Within MACE-MPA-0 (machine-learned potential), TiWPtCu (Pmmm) (remark: doubtful: it relaxed to a cell whose proportions differ from the given one's by over 8%) is found to have a lowest Γ-point phonon frequency excluding acoustic modes (imaginary reported as negative) of 87.22 cm⁻¹.

Within MACE-MPA-0 (machine-learned potential), SrAg2SiSTe3 (Cm) (on the lattice of BaAg2SiSTe3) is found to have a lowest Γ-point phonon frequency excluding acoustic modes (imaginary reported as negative) of 18.05 cm⁻¹.

Within optB86b-vdW, rhombohedral ZnMn2Y (R3m) is found to have a computed VBM–CBM gap of 0.00 eV.

rock-salt ScN (Fm-3m) (-1.5% biaxial strain in the (110) plane) was studied in LAK, where its strain energy equals 8.796 meV per atom and its average of the two in-plane principal stresses (tension taken as positive) equals -8.216 GPa.

Measurements on unstrained MoB (β, Cmcm) find a band gap of 0 eV (metallic, no gap). Within HSE06 hybrid DFT, CrB-type MoB (+1.6% biaxial strain in the (001) plane, other dimensions held) is found to have a computed VBM–CBM gap of 0.00 eV.

Hg5S2SeTe2 (I-4m2) was studied in HSE06 hybrid DFT (remark: doubtful: it includes the strain energy of another functional's geometry), where its formation energy equals -0.25 eV per atom.

tetragonal ordered Ba0.5Ca0.5O (P4/mmm) was studied in vdW-DF-cx, where its lowest Γ-point phonon frequency excluding acoustic modes (imaginary reported as negative) equals -208.2 cm⁻¹.

Within r2SCAN meta-GGA, monoclinic BiLaNa2TeS3 (Pm) is found to have a cell parameter a of 7.346 Å, a lattice constant b of 4.237 Å, a lattice constant c of 7.409 Å, a theoretical density of 4.753 g/cm^3, an average nearest-neighbor distance ⟨dNN⟩ of 2.878 Å and a conventional unit-cell parameter β of 110.7 degrees.

rhombohedral ordered Mg0.4Zn0.6S0.8Te0.2 (R3m) (+1.5% biaxial strain in the (0001) plane) was studied in r²SCAN+rVV10+SOC, where its volume equals 22.8 A^3/atom.

Within PET-MAD-S 1.6 (machine-learned potential), triclinic InCu2BTeSe3 (P1) is found to have a G_Hill of 29.80 GPa, an isotropic Young's modulus in the Voigt–Reuss–Hill (VRH) scheme of 77.61 GPa, a frequency of the highest optical mode at Γ in the computed cell of 519.8 cm⁻¹, an alloy formation enthalpy from the I-4 parent compounds Cu2InBSe4 and Cu2InBTe4 of 12.54 meV per atom, a Hill-averaged Poisson ratio of 0.302 and a longitudinal wave velocity of the polycrystalline aggregate of 4.232 km/s.

Within r2SCAN meta-GGA, AgCu5 (Pmmm) is found to have a volume of 12.5 A^3/atom.

Within rSCAN, tetragonal CdPd5Se (P4/mmm) (on the lattice of Pd5InSe) is found to have a computed VBM–CBM gap of 0.00 eV.

tetragonal Co2LuGe2 (I4/mmm) (+3% uniaxial strain along [001], other dimensions held) was studied in GGA-PBEsol, where its near-Fermi-level density of states (DOS, window half-width ≈ 0.2 eV) equals 0.538 states/eV per atom, its strain energy equals 8.963 meV per atom and its stress along the uniaxial loading direction (positive for tension) equals 6.466 GPa.

Within r2SCAN meta-GGA, Fe2Mn2Al (R-3m) is found to have a theoretical density of 6.301 g/cm^3, an average nearest-neighbor distance ⟨dNN⟩ of 2.540 Å, a cell parameter a of 4.162 Å, a lattice constant c of 13.10 Å and a mean Mn-site bond distance (CN = 8) of 2.589 Å.

Within r2SCAN meta-GGA, monoclinic ordered CsAgCdTe1.5Se0.5 (C2) (remark: doubtful) is found to have a harmonic average of the effective mass of holes over crystal directions of 0.505 m₀.

Within r2SCAN meta-GGA, rhombohedral SrLi4P2 (R-3m) is found to have a volume of 17.7 A^3/atom.

Within AM05, orthorhombic GaZn3Mn4Ge4 (Amm2) is found to have a near-Fermi-level density of states (DOS, window half-width ≈ 0.4 eV) of 0.482 states/eV per atom, a spin polarization P close to the Fermi level of -24.92 % and a maximum site-projected spin moment of 2.201 μ_B.

In the lab, ZnP2 (P43212) shows a smallest direct gap of 2.46 eV (at an unstated temperature). tetragonal ZnP2 was studied in HSE06 hybrid DFT, where its computed minimum direct energy gap equals 2.328 eV.

tetragonal VNbTa2N4 (P4mm) was studied in MACE-MPA-0 (machine-learned potential) (remark: not the ground state), where its elastic constant C44 equals 91.88 GPa, its Hill-averaged Poisson ratio equals 0.338, its longitudinal wave velocity of the polycrystalline aggregate equals 6.371 km/s, its transverse sound velocity vt of the polycrystalline aggregate equals 3.154 km/s and its ΘD (elastic) equals 482.5 K.

Within WC, trigonal ordered Rb0.5K0.5ZnAs (P-3m1) is found to have a CBM effective mass of 0.04 m₀.

Within rigid-ion Morse (force field), hexagonal CuGdO2 (P6_3/mmc) (-3% biaxial strain in the (0001) plane) (remark: doubtful: it relaxed to a cell whose proportions differ from the given one's by over 8%) is found to have a strain energy of 14.27 meV per atom and an average of the two in-plane principal stresses (tension taken as positive) of -5.070 GPa.

orthorhombic ordered Ti3Te0.5Se1.5 (Amm2) was studied in r²SCAN+rVV10, where its computed VBM–CBM gap equals 0.00 eV.

Within MACE-MPA-0 (machine-learned potential), rhombohedral HgBa2O3 (R-3m) (remark: without LO-TO splitting) is found to have a highest Γ-point phonon frequency of 651 cm⁻¹.

Within GGA-PBEsol, tetragonal LuBa2O3F (P4/nmm) is found to have a ΘD (elastic) of 303.5 K.